{"formula": "Y2Ni12P7", "sg": "P-6, #174", "xc": "r²SCAN+rVV10", "computed band-gap energy [eV]": 0.00}
{"formula": "lenaite (AgFeS2)", "measured": "AgFeS2 (I-42d): band gap = 0.88 eV (nanostructure, optical measurements on nanowire ensembles)", "xc": "HSE06", "computed band-gap energy [eV]": 1.88}